First-principles data

Within PBE, ordered AlP<sub>0.25</sub>As<sub>0.75</sub> (I-42m) is found to have a volume of 23 A^3/atom.
InGa<sub>2</sub>As<sub>3</sub> (P3m1) (+0.8% biaxial strain in the (10-10) plane) was studied in PET-MAD-S 1.6+D3(BJ) (machine-learned potential), where its volume equals 25 A^3/atom.
Sc2GaN3 (C2/m) was studied in PET-OMat-S (machine-learned potential), where its volume equals 11 A^3/atom.
Within PBEsol, ordered PbS<sub>0.2</sub>Te<sub>0.8</sub> (I4/mmm) (at 2 GPa) is found to have a volume of 31 A^3/atom.
Within optB88-vdW, In2GaAlSb4 (Pm) is found to have a volume of 34 A^3/atom.
Ga<sub>2</sub>Al<sub>2</sub>SnO<sub>8</sub> (C2/m) (+1% biaxial strain in the (100) plane) was studied in PET-OMat-S (machine-learned potential), where its volume equals 12 A^3/atom.
Within RPBE, Ca2TiMnO6 (P4/mmm) (remark: not the ground state) is found to have a volume of 12 A^3/atom.
KHgSb (P6<sub>3</sub>/mmc) was studied in PET-OMAD-S (machine-learned potential), where its volume equals 34 A^3/atom.
Within r2SCAN+D3(BJ), I-gold monobromide (+2% biaxial strain in the (110) plane) is found to have a volume of 28 A^3/atom. Experimentally, unstrained AuBr (I41/amd) has a volume of 27.85 Å³/atom (diffraction).
CdZn<sub>2</sub>Te<sub>3</sub> (P3m1) was studied in r2SCAN, where its volume equals 30 A^3/atom.
Within PBE, GaAlO<sub>3</sub> (Pmn2<sub>1</sub>) (-1% biaxial strain in the (001) plane) is found to have a volume of 14 A^3/atom.
Within PBE, Hf2ZrTiO8 (P-42m) (-4.5% biaxial strain in the (001) plane) is found to have a volume of 10 A^3/atom.
Within PBEsol+D3, silver(I) nitrite (Imm2) is found to have a volume of 12 A^3/atom. In the lab, it shows a volume of 14.10 Å³/atom (diffraction).
Co<sub>2</sub>Pt<sub>3</sub>Si<sub>10</sub> (I4/mmm) (+2.4% biaxial strain in the (001) plane) was studied in r2SCAN, where its volume equals 15 A^3/atom.
Ru<sub>2</sub>CTe (Pmn2<sub>1</sub>) (+1.6% biaxial strain in the (001) plane) was studied in PET-OMAD-S (machine-learned potential), where its volume equals 15 A^3/atom.
Al2GeO4F2 (Pnma) was studied in r2SCAN, where its volume equals 10 A^3/atom. Experimentally, Al2GeO4F2 (Pnma) has a volume of 10.11 Å³/atom (302 K, diffraction).